DFT results

Al3Co2Ti (P4/mmm)
functional: DFT-PBEsol
volume: 13 Å³/atom

ScSb2Se2S2Br (C2/m)
functional: DFT-r2SCAN
volume: 26 Å³/atom

Al2GaW (I4/mmm)
functional: MACE-MPA-0 (machine-learned potential)
volume: 14 Å³/atom

baddeleyite (ZrO2), 10 GPa
functional: DFT-r2SCAN
volume: 11 Å³/atom
experiment: ZrO2 (P21/c) at ambient pressure: volume 11.74 Å³/atom (diffraction)

Ag2Na2Cl3Br (P4/mmm)
functional: AM05
volume: 22 Å³/atom

La2MgN2 (Fmmm)
functional: WC
volume: 19 Å³/atom

MgRhF6 (R-3)
functional: DFT-r2SCAN
volume: 12 Å³/atom

PtPd2ZrSc2 (Immm)
functional: DFT-r2SCAN
volume: 19 Å³/atom

zinc-blende LiCl
functional: PBEsol+SOC
volume: 20 Å³/atom
experiment: LiCl (Fm-3m): volume 17.00 Å³/atom (diffraction)

C40 CrSi2, +4.5% uniaxial strain parallel to [11-20]
functional: MACE-MPA-0 (machine-learned potential)
volume: 12 Å³/atom
experiment: unstrained CrSi2 (P6422): volume 12.02 Å³/atom (diffraction)

AlAuSSe (I212121)
functional: SG4
volume: 22 Å³/atom

B3PAsSb (Imm2), 3 GPa
functional: PET-MAD-S 1.6 (machine-learned potential)
volume: 14 Å³/atom

gamma′-GaSe (R-3m)
functional: DFT (LDA)
volume: 24 Å³/atom
experiment: GaSe (P63/mmc): volume 24.13 Å³/atom (diffraction)

CdMn2TiO6 (R3)
functional: DFT-HSE06
volume: 11 Å³/atom

HgPb5Se4Te2 (P-6m2)
functional: SevenNet-0 (machine-learned potential)
volume: 39 Å³/atom

Sn4PdCo2 (R-3m)
functional: DFT-r2SCAN
volume: 19 Å³/atom

Ni2ZrMg (P4/mmm)
functional: GAM
volume: 16 Å³/atom

Mn2AlSi2 (P-3m1)
functional: rMS-RPBEl
remark: not the ground state
volume: 14 Å³/atom

WSe3 (Pm-3m), +1.6% isotropic strain within the (001) plane
functional: DFT-r2SCAN
volume: 30 Å³/atom

Ga2SbBi (P-4m2)
functional: DFT-PBEsol
volume: 30 Å³/atom

CrSc2N3 (I4/mmm)
functional: SevenNet-l3i5 (machine-learned potential)
remark: not the ground state
volume: 11 Å³/atom

Cd2Rb2F4BrCl (I4mm), 2 GPa
functional: DFT-r2SCAN
volume: 21 Å³/atom

ordered In1.5Al0.5S3 (Cm), 6 GPa
functional: r2SCAN+D3(BJ)
volume: 20 Å³/atom

6H-SiC (P63mc), +1% biaxial strain in the (11-20) plane
functional: Vashishta (force field)
volume: 10 Å³/atom
experiment: unstrained SiC (6-layer polytype, P63mc): volume 10.36 Å³/atom (diffraction)

AlAu (P-6m2), 3 + 3 superlattice
functional: SCAN+rVV10
volume: 17 Å³/atom

hexagonal Pd2Ge (P-62m)
functional: HSE12
volume: 15 Å³/atom

Ta3NbAs4O4 (P1)
functional: BEEF-vdW
volume: 16 Å³/atom

Zr4Hf4SiGe3 (I4mm)
functional: DFT-HSE06
volume: 20 Å³/atom

AgCaSi3 (I4mm)
functional: DFT-r2SCAN
volume: 19 Å³/atom

Ru2SrS4O2 (C2)
functional: r2SCAN+SOC
volume: 19 Å³/atom

TiN (P-6m2)
functional: TPSS
volume: 10 Å³/atom
experiment: TiN (Fm-3m): volume 9.49 Å³/atom (diffraction)

TiLi3KS4 (P-43m)
functional: DFT-PBEsol
volume: 25 Å³/atom